First-principles data

With PET-OMat-S (machine-learned potential), we obtain for Co6ZrVGe5 [P-6m2, no. 187] an incompressibility of 176 GPa. Calculations on ordered WS0.5Se1.5 [P3m1, no. 156] (-1.2% (0001) biaxial strain) with rev-vdW-DF2 yield a theoretical smallest direct gap of 1.429 eV. With PBEsol, we obtain for Na4Mn4PAs3 [P4mm] a largest local spin magnetic moment μ_spin of 3.283 μ_B. With r2SCAN, we obtain for ordered Hf0.6Zr0.4STe [P3m1, no. 156] (+1.5% (0001) biaxial strain) a theoretical electronic band gap of 0.00 eV. Calculations on Ta2W2MoC5 [C2, no. 5] (external pressure of 8 GPa) with PBE yield a D(E) averaged from about 0.2 eV below to about 0.2 eV above E_F of 0.496 states/eV per atom. With GW (G0W0 from PBE), we obtain for ordered BaZr0.5Ti0.5O3 [Fm-3m, no. 225] (external pressure of 5 GPa) a theoretical electronic band gap of 3.83 eV. When BaZr0.5Ti0.5O3 (alloy, Pm-3m) at ambient pressure is measured, the band gap is 3.3 eV (diffuse reflectance). Calculations on CdCl2 [P63mc] with PBE+D3(BJ) yield a frequency of the lowest Γ-point optical mode (negative values denote imaginary frequencies) of 24.27 1/cm, a relative permittivity ε_r (electronic contribution, averaged over directions) of 3.490, a directionally averaged long-wavelength refractive index of 1.868 and a birefringence n_∥ − n_⊥ relative to the optic axis of -0.174. As measured, CdCl2 (R-3m) has a refractive index of 1.85 (at 589 nm, middle principal value). With PBE, we obtain for W3N8 [Cmmm, no. 65] (-1% (100) biaxial strain) a largest W–ligand distance in the first coordination shell of 2.252 Å and a (100) out-of-plane strain of 0.539 %. Calculations on CsCl-type MgRh [Pm-3m, no. 221] with MACE-MPA-0 (machine-learned potential) (remark: without LO-TO splitting) yield a highest optical phonon frequency at Γ of 248 1/cm. With LDA, we obtain for TaPtAs2Cl2 [Pm, no. 6] an enthalpy of formation of -0.58 eV atom⁻¹. Calculations on Ba4PbTi5O15 [P4/mmm, no. 123] (-0.5% [110] uniaxial strain) with MACE-MPA-0 (machine-learned potential) yield an energy relative to the unstrained structure of 0.267 meV atom⁻¹ and a uniaxial tensile stress (negative in compression) of -1.324 GPa. Calculations on RbCuVF5 [Imma, no. 74] with PBE+U yield a unit-cell parameter a of 6.178 Å, a cell length b of 7.671 Å and a c-axis lattice parameter of 10.98 Å. Calculations on Rb4FeSbCl12 [P4/mmm, no. 123] (-1% (001) biaxial strain) with PBE yield a (001) out-of-plane strain of 1.114 %. With LDA, we obtain for Pd (palladium) [Fm-3m, no. 225] a volume of 14.2 Å³/atom. Measurements on it find a volume of 14.71 Å³/atom (diffraction). Calculations on ordered ZnS0.5Se0.5 [R-3m, no. 166] with PBEsol yield an incompressibility of 91 GPa. With PBEsol, we obtain for ordered AgTa0.5Nb0.5O3 [R-3, no. 148] (+2% [0001] uniaxial strain) an average transverse strain of -0.710 %. Calculations on an ultrathin sheet of TiSn2S3Se3 (uniaxial strain ε_xx = -1%, x ∥ shortest lattice vector) with r2SCAN yield an energy relative to the unstrained structure of 0.824 meV atom⁻¹ and a uniaxial stress as force per unit width (positive for tension) of -0.615 N/m. With PBEsol, we obtain for TiAg [Pm-3m, no. 221] a volume of 16.9 Å³/atom. In experiments on TiAg (P4/mmm), the volume is 17.17 Å³/atom (diffraction). Calculations on ZrTa4C5 [R-3m, no. 166] (+2.4% [0001] uniaxial strain) with PBEsol yield a theoretical electronic band gap of 0.00 eV. With PBEsol, we obtain for ordered NbS0.5Se0.5Te [P3m1, no. 156] (remark: doubtful: it includes the strain energy of another functional's geometry) an enthalpy of formation of -0.67 eV atom⁻¹. Calculations on ordered In0.25Ga0.5Al0.25Sb [Pmm2, no. 25] (external pressure of 6 GPa) with r2SCAN yield a volume of 27.8 Å³/atom. With PBE, we obtain for SbP5As6 [Cm, no. 8] an average of the 5 shortest interatomic distances from the P site of 2.645 Å. With PBEsol, we obtain for Fe2Co [Fmmm] (-0.75% biaxial strain in the (010) plane) a magnetic moment per atom of 2.22 μ_B/atom. Calculations on LaScO3 (lanthanum scandium oxide) [P3m1, no. 156] with PBE yield a direction-averaged hole mass m_h (harmonic mean) of 1.898 m_e.